* B27 TiSi(100), film 9.8 angstroms in thickness: DFT-PBE DOS near E_F (about ±0.2 eV) 0.584 states/eV per atom
* Hf4ZnSn(010) (C2/m, monoclinic), film 7.3 angstroms in thickness: DFT-PBEsol DOS near E_F (about ±0.2 eV) 0.906 states/eV per atom
* PdNiGe2(100) (Pmn21, orthorhombic), film 7.1 angstroms in thickness: DFT-PBEsol DOS near E_F (about ±0.2 eV) 0.456 states/eV per atom
* CoNiCu(010) (Imm2, orthorhombic), film 5.4 angstroms in thickness: DFT-PBE (remark: doubtful) DOS near E_F (about ±0.2 eV) 1.312 states/eV per atom
* MnFe2Ni3(001) (P2/m, monoclinic), film 6.1 angstroms in thickness: DFT-PBEsol DOS near E_F (about ±0.2 eV) 1.182 states/eV per atom, degree of spin polarisation around E_F -34.06 %, maximum site-projected spin moment 2.819 μ_B
* FePtNi (P3m1), (11-20) surface, 5.3 Å film: DFT-r2SCAN DOS near E_F (about ±0.2 eV) 0.782 states/eV per atom, degree of spin polarisation around E_F -51.87 %, maximum site-projected spin moment 3.217 μ_B
* Ru2GaBi(001) (P21, monoclinic), film 10.1 angstroms in thickness: DFT-PBE DOS near E_F (about ±0.2 eV) 1.025 states/eV per atom
* Mo2V2Se3Te5 (Pm, monoclinic), 2D slab, 2 monolayers: RPBE DOS near E_F (about ±0.2 eV) 0.499 states/eV per atom
* Ru (Fm-3m), (111) surface, 6.5 Å film: DFT-PBEsol DOS near E_F (about ±0.2 eV) 0.952 states/eV per atom
* C54-TiSi2: DFT-PBEsol DOS near E_F (about ±0.2 eV) 0.365 states/eV per atom
* CaMnSi (P4/nmm, tetragonal): DFT-PBEsol DOS near E_F (about ±0.2 eV) 0.731 states/eV per atom, degree of spin polarisation around E_F -5.00 %, maximum site-projected spin moment 1.909 μ_B [experiment: ordered moment = 3.3 μB (for Mn, roughly, by neutron diffraction)]
* ZrTiN (Pmn21, orthorhombic): DFT-PBEsol DOS near E_F (about ±0.2 eV) 0.513 states/eV per atom
* PdNiGaAs(010) (Pmn21, orthorhombic), film 11.3 angstroms in thickness: DFT (LDA) DOS near E_F (about ±0.2 eV) 0.486 states/eV per atom
* HfWO4 (Pmmm), (010) surface, 17.1 Å film: WC DOS near E_F (about ±0.2 eV) 0.636 states/eV per atom
* InBAsBi (R3m, rhombohedral): DFT-PBE DOS near E_F (about ±0.2 eV) 0.081 states/eV per atom
* NaCl-type YS: DFT-PBEsol DOS near E_F (about ±0.2 eV) 0.435 states/eV per atom, ⟨v_F⟩ 9.042 10⁵ m/s
* E-phase TiNiSi(100), film 12.3 angstroms in thickness: DFT (LDA) DOS near E_F (about ±0.2 eV) 0.610 states/eV per atom
* Ga2NAs (R3m, rhombohedral): DFT (LDA) DOS near E_F (about ±0.2 eV) 0.148 states/eV per atom
* Ba3Al2Si2, (010) film, about 10 Å thick, with La for the outermost Ba: DFT-PBE DOS near E_F (about ±0.2 eV) 0.736 states/eV per atom
* BeNi(110) (Pm-3m, cubic), film 7.3 angstroms in thickness: DFT-PBEsol DOS near E_F (about ±0.2 eV) 0.481 states/eV per atom
* millerite (NiS) (R3m), (11-20) surface, 9.4 Å film: DFT-PBEsol (remark: doubtful) DOS near E_F (about ±0.2 eV) 0.467 states/eV per atom
* Cu2HfP2(0001) (P-3m1, trigonal), film 18.2 angstroms in thickness: DFT-PBE DOS near E_F (about ±0.2 eV) 0.146 states/eV per atom
* Ni, (0001)-oriented slab, roughly 12 Å in thickness, outermost Ni sites occupied by Co: DFT (LDA) DOS near E_F (about ±0.2 eV) 1.468 states/eV per atom, degree of spin polarisation around E_F -77.01 %, maximum site-projected spin moment 1.718 μ_B
* face-centered cubic Co: optB88-vdW DOS near E_F (about ±0.2 eV) 1.207 states/eV per atom, ⟨v_F⟩ 3.591 10⁵ m/s, degree of spin polarisation around E_F -74.91 %, maximum site-projected spin moment 1.609 μ_B [experiment: Co (cubic close-packed (fcc), nanocrystalline, Fm-3m): ordered moment = 1.8 μB (film, 21.6 nm, for Co, 300 K, SQUID magnetometry)]